[r2SCAN] GeS3Si [P2_1/c]: formation energy = -0.55 eV/atom
[r2SCAN+rVV10] ordered CaTe0.75S0.25 [R3m]: formation energy = -1.70 eV/atom
[r2SCAN+rVV10] Ge2Y3 [P4/mbm]: formation energy = -0.91 eV/atom
[r2SCAN+rVV10] ordered HgTe0.2Se0.8 [I-4]: formation energy = -0.21 eV/atom
[r2SCAN] ZrFe3 [P63/mmc]: formation energy = -0.13 eV/atom
[r2SCAN+rVV10] BeHg4In2Te8 [I-4m2]: formation energy = -0.29 eV/atom
[r2SCAN+U] CeK2MnO4 [P2/m]: formation energy = -2.48 eV/atom
[r2SCAN] La2NiGaSn5 [Amm2]: formation energy = -0.55 eV/atom
[r2SCAN] O4SbTi [P-1]: formation energy = -2.35 eV/atom
[r2SCAN+U] beta-FeMoO4: formation energy = -1.84 eV/atom; vs lab value: formation enthalpy -1060 kJ/mol (298 K, Kubaschewski's thermochemical tables)
[r2SCAN+U] O4ScW [Cmmm]: formation energy = -2.92 eV/atom
[PBE0] HfMgNa2O12P2S [Cc]: formation energy = -2.48 eV/atom
[r2SCAN] AgScTe2 [P-421m]: formation energy = -0.92 eV/atom
[r2SCAN] C3Ti5V [C2/m]: formation energy = -0.69 eV/atom
[r2SCAN] O5Y2Zr [P2_1/c]: formation energy = -3.80 eV/atom
[r2SCAN] Sc3RhSi3 [Pnma]: formation energy = -1.01 eV/atom
[r2SCAN+rVV10] Ba8HRh2 [C2/m]: formation energy = -0.20 eV/atom
[r2SCAN] GaSiTm2 [P2_1/m]: formation energy = -0.84 eV/atom
[r2SCAN] CoIr [P-6m2]: formation energy = 0.01 eV/atom
[HSE06] Ba7O19W4 [C2/m]: formation energy = -2.73 eV/atom
[HSE06+D3] Ag2InAlSe4 [I-4]: formation energy = -0.59 eV/atom
[r2SCAN] Sc2GaSn3 [I41/amd]: formation energy = -0.47 eV/atom
[r2SCAN+rVV10] Al2Ca2S5 [P-3m1]: formation energy = -1.73 eV/atom
[r2SCAN] Mg2RuSn [F-43m]: formation energy = -0.05 eV/atom